Formula & Space group & Theory & Shear modulus [GPa] & Young's modulus [GPa] & Poisson ratio & Density [g/cm³] & Hydrostatic bulk modulus [GPa] & Universal anisotropy index & experiment \\
\hline
Cs$_{3}$CdCl$_{5}$ & I4/mcm, #140 & r2SCAN+rVV10 & 8.5 & 21.6 & 0.27 & 3.69 & 15.6 & 0.59 & - \\
NiCu & P4/nmm & r2SCAN & 77.9 & 205 & 0.32 & 9.26 & 189 & 1.1 & Cu0.5Ni0.5 (alloy, Fm-3m): Young's modulus 200 GPa (film, homogeneous annealed foil, (111) texture, in-plane, microtensile test) \\
ZrS2 & P63mc & r2SCAN+rVV10 & 22.2 & 55.3 & 0.25 & 3.72 & 27.9 & 7.9 & ZrS2 (P-3m1): bulk modulus 32.7 GPa (powder, synchrotron XRD without pressure medium); ZrS2 (hexagonal, P-3m1): density 3.82 g/cm³ (298 K) \\
K$_{4}$Zn$_{2}$GeSi & Amm2, #38 & r2SCAN & 9.8 & 25.0 & 0.28 & 2.62 & 18.7 & 2.1 & - \\
LaTi2Zn9 & R-3m & r2SCAN & 61.6 & 153 & 0.24 & 7.02 & 97.0 & 0.03 & - \\
Sr$_{2}$PdPtSn$_{4}$ & Amm2, #38 & r2SCAN & 23.5 & 62.2 & 0.32 & 7.79 & 54.1 & 1.4 & - \\
EuB$_{5}$O$_{7}$F$_{3}$ & Cmc2$_{1}$, #36 & r2SCAN & 34.4 & 79.2 & 0.15 & 3.55 & 33.3 & 5.2 & - \\
BiMnSbO6 & P-31c & r2SCAN+U & 73.3 & 190 & 0.30 & 7.02 & 149 & 0.56 & - \\
MgAu$_{2}$F$_{8}$ & P2$_{1}$/c, #14 & r2SCAN & 16.6 & 40.4 & 0.22 & 6.17 & 22.1 & 1.7 & - \\
BaGeAs$_{2}$ & I$\bar{4}$2d, #122 & r2SCAN+rVV10 & 21.5 & 55.9 & 0.30 & 5.35 & 42.2 & 0.50 & - \\
Sr$_{2}$Mn$_{3}$O$_{8}$ & C2/m, #12 & r2SCAN+U & 54.4 & 144 & 0.32 & 4.78 & 133 & 1.1 & - \\
ZnIn$_{4}$Ga & I422, #97 & r2SCAN & 6.4 & 18.5 & 0.44 & 7.15 & 47.5 & 1.6 & - \\
FeSc$_{2}$VO$_{6}$ & P1, #1 & r2SCAN+U & 70.4 & 186 & 0.32 & 4.43 & 172 & 0.17 & - \\
Ag$_{2}$HgGeTe$_{4}$ & I$\bar{4}$, #82 & r2SCAN+rVV10 & 13.5 & 37.0 & 0.37 & 6.55 & 46.4 & 0.97 & - \\
NbCoRuIr & Pmmm & r2SCAN & 135 & 344 & 0.28 & 13.3 & 256 & 0.87 & - \\
Pd$_{3}$PtAs$_{8}$ & R$\bar{3}$, #148 & r2SCAN & 74.0 & 186 & 0.26 & 8.46 & 129 & 0.50 & - \\
ScPt & Pnma, #62 & r2SCAN & 39.1 & 107 & 0.36 & 10.8 & 125 & 0.56 & - \\
Y$_{8}$SiTe$_{4}$Se$_{3}$ & R$\bar{3}$m, #166 & r2SCAN+rVV10 & 42.4 & 106 & 0.25 & 5.82 & 72.3 & 1.3 & - \\
NiGeSe3 & C2/m & r2SCAN+rVV10 & 15.5 & 39.2 & 0.27 & 5.26 & 21.8 & 4.7 & - \\
LaCrOS$_{2}$ & Pnma, #62 & r2SCAN & 52.5 & 134 & 0.27 & 5.09 & 97.1 & 0.19 & - \\
Nb$_{3}$RhC & Cmcm, #63 & r2SCAN & 82.9 & 222 & 0.34 & 8.77 & 230 & 0.48 & - \\
Ag$_{2}$GeS$_{3}$ & Cmc2$_{1}$, #36 & r2SCAN & 14.4 & 39.8 & 0.38 & 4.76 & 55.5 & 0.26 & density 4.82 g/cm³ (orthorhombic, experimental) \\
CuH$_{3}$IO$_{6}$·H$_{2}$O & P2$_{1}$2$_{1}$2$_{1}$, #19 & r2SCAN+rVV10 & 28.3 & 71.6 & 0.26 & 4.01 & 43.8 & 1.0 & - \\
Ti5O9 & P-1 & r2SCAN+U & 88.3 & 229 & 0.30 & 4.25 & 186 & 0.31 & density 4.31 g/cm³ (triclinic, X-ray density) \\